Calculated properties

crystal & space group & case & experiment & method & remark & result \\
\hline
tetragonal WGeSi & I4mm, tetragonal & (110) facet, d$_{slab}$ = 4.6 Å & - & PBE & - & density of electronic states g(E) within roughly 0.2 eV on either side of the Fermi level 0.920 states/eV per atom \\
hexagonal tungstic oxide & P6/mmm, hexagonal & (11$\bar{2}$0) facet, d$_{slab}$ = 5.0 Å & - & PBE & - & mean nearest-neighbour distance 1.822 Å; height difference between the highest and lowest nuclei in the film 5.213 Å; shortest nearest-neighbor distance 1.742 Å \\
tetragonal Ti$_{2}$PbSrO$_{6}$ & I$\bar{4}$2m, tetragonal & - & - & PBEsol & doubtful & reciprocal of the direction-averaged inverse hole effective mass 1.034 m_0 \\
orthorhombic Au$_{3}$AgCs$_{4}$O$_{4}$ & Fmm2, orthorhombic & - & - & PBE+D3(BJ) & - & formation energy referenced to the I4/mmm phases of CsAuO and CsAgO -4.637 meV per atom \\
orthorhombic ZrHf$_{2}$C$_{3}$ & Immm, orthorhombic & (001) facet, d$_{slab}$ = 9.8 Å & - & r2SCAN & - & vacuum work function 3.4 eV \\
K4PtPd & R-3m & - & - & PBEsol & - & Debye characteristic temperature from elastic data 141.1 K \\
CsCl-type RuSc & - & - & a = 3.203 Å (CsCl type), density 7.4 g/cm³ (B2) & PBE & - & a-axis length 3.209 Å; density ρ 7.335 g/cm^3; mean nearest-neighbour distance 2.779 Å; shortest nearest-neighbor distance 2.779 Å \\
PbSe & Cmcm & - & PbSe (Fm-3m): volume 28.45 Å³/atom (120 K, diffraction) & optB88-vdW & - & volume 30 Å³/atom \\
cubic VGaSr$_{2}$O$_{6}$ & Fm$\bar{3}$m, cubic & neutral Ga on the vanadium site, 40-atom simulation cell, with respect to the elemental phases & - & r2SCAN & doubtful: it includes the strain energy of another functional's geometry & formation energy 5.7 eV \\
tetragonal SnZnCo$_{2}$ & P4/mmm, tetragonal & - & - & PBE & - & computed band-gap energy 0.0 eV \\
orthorhombic NiGe & Pnma & (010) surface, 6.9 Å film & - & PW91 & - & density of electronic states g(E) within roughly 0.4 eV on either side of the Fermi level 0.517 states/eV per atom \\
Hf3CN2 & P-3m1 & S substituting for N, 1 in 8 & - & r2SCAN & - & a-axis length 3.264 Å; cell length c 7.988 Å; mean dopant–neighbour distance over the 6 closest atoms 2.470 Å; atomic volume change ΔΩ/Ω$_{0}$ 3.909 % \\
InB3P2Sb2 & R3m & (11-20) surface, 9.3 Å film & - & r2SCAN & - & conduction band minimum below the vacuum level 4.4 eV \\
tetragonal GeSc$_{2}$Te$_{4}$ & I$\bar{4}$m2, tetragonal & Ge-site In, 1/5 substitution & - & SevenNet-0 (machine-learned potential) & - & ΔE$_{sub}$ -0.5 eV \\
rhombohedral GeSi$_{7}$ & R3, rhombohedral & neutral Ge self-interstitial, silicon-rich, 32 atoms/cell & - & PET-OMAD-S (machine-learned potential) & - & formation energy 1.7 eV \\
C16 CuAl$_{2}$ & - & neutral H interstitial, aluminum-rich, 24 atoms/cell & - & PBE+D4 & doubtful: it includes the strain energy of another functional's geometry & formation energy 0.2 eV \\
AlGaAs2 & P4/mmm & Zn substituting for Al, 1 in 8 & - & PBE+D3(BJ) & doubtful: it includes the strain energy of another functional's geometry & ΔE$_{sub}$ 0.6 eV \\
monoclinic aluminium tantalate & P2/c, monoclinic & Ta-site Mo, 1/4 substitution & - & PBEsol & doubtful & maximum atom-resolved spin moment 0.764 Bohr magnetons \\
ZnMgCl$_{4}$ & - & 2D slab & - & HSE06 & - & ionisation energy 9.0 eV \\
Ga4Te2SeS & P3m1 & - & - & r2SCAN+D3(BJ) & - & computed widest band gap in the vicinity of the Fermi level 0.553 eV; computed electronic gap between occupied and empty levels 0.553 eV \\
BiScSb$_{2}$Se$_{6}$ & - & Sc-site Cd in a sheet, 1/4 substitution & - & LDA & doubtful: it includes the strain energy of another functional's geometry & ΔE$_{sub}$ 3.7 eV \\
orthorhombic Ti$_{3}$TaSi$_{4}$ & Pmmm, orthorhombic & Si-site As (site 2 of 2), 25% As doping & - & PBE & - & density of electronic states g(E) within roughly 0.4 eV on either side of the Fermi level 0.551 states/eV per atom \\
hexagonal Co$_{6}$MoTi & P$\bar{6}$m2, hexagonal & neutral Co monovacancy (site 1 of 2), 24-atom simulation cell, with respect to the elemental phases & - & SevenNet-l3i5 (machine-learned potential) & - & formation energy 1.3 eV \\
beta-trisilicon tetranitride & - & Si-site Al, 1/12 substitution & - & LDA & - & a-axis length 7.633 Å; cell length c 2.910 Å; mean dopant–neighbour distance over the 4 closest atoms 1.823 Å; atomic volume change ΔΩ/Ω$_{0}$ 1.571 % \\